DFT results

According to PBE+U, Fe₂Pb₂O₇ (#46) has a formation enthalpy of -1.35 eV/atom.
According to SevenNet-0 (machine-learned potential), L21 TiCo₂Mn has a formation enthalpy of -0.31 eV/atom.
According to r²SCAN, Ge₂Sb₂Se₅ (#8) has a formation enthalpy of -0.19 eV/atom.
At the SevenNet-0 (machine-learned potential) level, ordered ZnS₀.₂₅Se₀.₃₇₅Te₀.₃₇₅ (#25) shows a formation enthalpy of -0.44 eV/atom.
At the PET-OMat-S (machine-learned potential) level, AuCdSn₂ (#164) shows a formation enthalpy of -0.10 eV/atom.
At the GGA-PBE level, V₂O₅ (vanadium pentoxide) (#65) (remark: doubtful: it includes the strain energy of another functional's geometry) shows a formation enthalpy of -2.09 eV/atom. When V2O5 (Pmmn) is measured, the formation enthalpy is -1550 kJ/mol (298 K, Kubaschewski thermochemical tables).
According to GGA-PBEsol, In₃AlNAs₃ (#156) has a formation enthalpy of -0.14 eV/atom.
According to GGA-PBE, HfZr5N6 (P-6m2) has a formation enthalpy of -1.71 eV/atom.
At the revPBE level, ordered Hf₀.₅Zr₀.₅N (#187) (remark: doubtful: it includes the strain energy of another functional's geometry) shows a formation enthalpy of -1.74 eV/atom.
At the MACE-MPA-0 (machine-learned potential) level, Cd₂MoC₂ (#44) shows a formation enthalpy of 0.90 eV/atom.
According to PBE+U, Ni₃Sb₄O₆F₆ (#217) has a formation enthalpy of -2.05 eV/atom.
According to GGA-PBEsol, Ba₂Zr₂N₃F₃ (#115) has a formation enthalpy of -2.34 eV/atom.
At the GGA-PBE level, SrFe₂ZrO₆ (#123) shows a formation enthalpy of -1.94 eV/atom.
According to GGA-PBE, Er₂Co₃CrGe₄ (#115) has a formation enthalpy of -0.53 eV/atom.
According to rev-vdW-DF2, a sheet of Pt3Se4Te2 has a formation enthalpy of -0.29 eV/atom.
At the GGA-PBE level, ordered Cs₀.₅Li₀.₅TaO₃ (#225) shows a formation enthalpy of -2.41 eV/atom.
At the r²SCAN level, CdCaO₂ (#115) (remark: doubtful: it includes the strain energy of another functional's geometry) shows a formation enthalpy of -2.10 eV/atom.
At the rSCAN level, ordered In₀.₂Ga₀.₈P₀.₂As₀.₈ (#8) (remark: doubtful: it includes the strain energy of another functional's geometry) shows a formation enthalpy of -0.43 eV/atom.
According to r²SCAN, Mg₂YTaO₆ (#123) has a formation enthalpy of -2.47 eV/atom.
At the GGA-PBEsol level, YSc₄InN₆ (#8) shows a formation enthalpy of -1.64 eV/atom.
According to PBE+D3, AuAlI₄ (#166) has a formation enthalpy of -0.40 eV/atom.
At the r²SCAN+D3(BJ) level, GaAlNP (Pm) (remark: doubtful: it includes the strain energy of another functional's geometry) shows a formation enthalpy of -0.59 eV/atom.
At the GGA-PBEsol level, Ta₂WC₃ (#164) shows a formation enthalpy of -0.38 eV/atom.
According to PET-OMat-S (machine-learned potential), Ag₂PbGeSe₄ (#82) has a formation enthalpy of -0.24 eV/atom.